Computed values

Crystal	Symmetry	Case	lab value	Functional	Theoretical E<sub>gap</sub> [eV]
AlMoN<sub>2</sub>	P3m1, #156	(11-20)-oriented surface, 7.5 Å thick film	-	hybrid DFT (HSE06)	0.00
Pt5Al	C2/m	-	-	HISS	0.00
SnZrTe<sub>4</sub>	Cmc2<sub>1</sub>, #36	-	-	HSE06+D3(BJ)	0.64
TaV5C6	C2/m	(010) surface, 8.9 Å film	-	DFT (r2SCAN)	0.00
ZrPdSb<sub>2</sub>	P4/nmm, #129	-	-	HSE12s+SOC	0.00
Cr2CoB2	P4/mbm	-	-	hybrid DFT (HSE06)	0.00
PbY<sub>3</sub>GeSi<sub>2</sub>	P-1, #2	-	-	DFT-PBEsol	0.00
BiIn<sub>3</sub>Sb<sub>2</sub>S<sub>6</sub>	Cm, #8	-	-	hybrid DFT (HSE06)	0.93
A-type lutetium sesquioxide	-	-	Lu2O3 (Ia-3): band gap = 5.79 eV (optical spectra)	r2SCAN+D4	4.56
BiY<sub>6</sub>Se<sub>5</sub>	C2/m, #12	(010)-oriented surface, 12.3 Å thick film	-	DFT (LDA)	0.00
AuPS<sub>2</sub>	Pm, #6	nanosheet, 1 layer thick	-	r2SCAN+D3(BJ)	1.08
high-temperature barium metasilicate	-	-	-	hybrid DFT (HSE06)	6.37
Sn<sub>4</sub>Ir<sub>4</sub>In<sub>2</sub>Ca	-	(001) slab, ~14 Å thick, indexed on the ordered crystal's axes, outermost Sn replaced by Ga	-	HSE12	0.00
Ru<sub>2</sub>LaSiAs	I4mm, #107	(100)-oriented surface, 10.5 Å thick film	-	hybrid DFT (HSE06)	0.00
MoTa<sub>3</sub>	I4/mmm, #139	(100)-oriented surface, 6.9 Å thick film	-	DFT-PBEsol	0.00
AlGa<sub>2</sub>P<sub>2</sub>Sb	Cm, #8	-	-	hybrid DFT (HSE06)	1.53
2H-SiC	P63mc	-	band gap = 3.2 eV (2H)	hybrid DFT (HSE06)	3.18
lithium aluminum diselenide	I-42d, #122	-	LiAlSe2 (Pna21): band gap = 3.6 eV (powder, optical band gap)	sX-LDA	3.54
CoFe<sub>2</sub>Ge	F-43m, #216	(110)-oriented surface, 6.0 Å thick film	-	r2SCAN+rVV10	0.00
MgLa2VO6	R-3	-	-	HISS	4.09
ordered InP<sub>0.4</sub>Sb<sub>0.6</sub>	Immm, #71	(010)-oriented surface, 11.5 Å thick film	-	hybrid DFT (HSE06)	0.00
Ge2HfTiO6	R3m	(11-20) surface, 11.2 Å film	-	hybrid DFT (HSE06)	2.36
Zn<sub>9</sub>Mg<sub>2</sub>Ca	C2/m, #12	(100)-oriented surface, 4.2 Å thick film	-	BEEF-vdW	0.00
Sn<sub>4</sub>CdTe<sub>5</sub>	I4/m, #87	-	-	DFT (r2SCAN)	0.00
La<sub>2</sub>GdO<sub>3</sub>	-	(10-10) slab, ~9 Å thick, indexed on the ordered crystal's axes, outermost La replaced by Lu	-	hybrid DFT (HSE06)	0.00
Sn<sub>3</sub>Pd<sub>2</sub>Cu<sub>6</sub>	C2/m, #12	-	-	hybrid DFT (HSE06)	0.00
Pt<sub>2</sub>BaSb<sub>2</sub>	C2/m, #12	(110)-oriented surface, 4.8 Å thick film	bulk Pt2BaSb2 (monoclinic variant of CaBe2Ge2 type, C2/m): band gap = 0 eV (a metal, no gap)	DFT-PBEsol	0.00
Pt<sub>3</sub>RhV<sub>2</sub>	Pmm2, #25	(110)-oriented surface, 6.6 Å thick film	-	WC	0.00
Sn<sub>4</sub>PtIr	P4/mmm, #123	(101)-oriented surface, 7.4 Å thick film	-	hybrid DFT (HSE06)	0.00
Al<sub>3</sub>GaY<sub>3</sub>N<sub>7</sub>	Cm, #8	-	-	mBJ	3.38
Mo<sub>2</sub>TiSiC<sub>4</sub>	P3m1, #156	(11-20)-oriented surface, 5.0 Å thick film	-	hybrid DFT (HSE06)	0.28
scandium sesquiselenide	P2<sub>1</sub>/m, #11	(010)-oriented surface, 7.6 Å thick film	bulk Sc2Se3 (Fddd): band gap = 2.13 eV	DFT (LDA)	1.50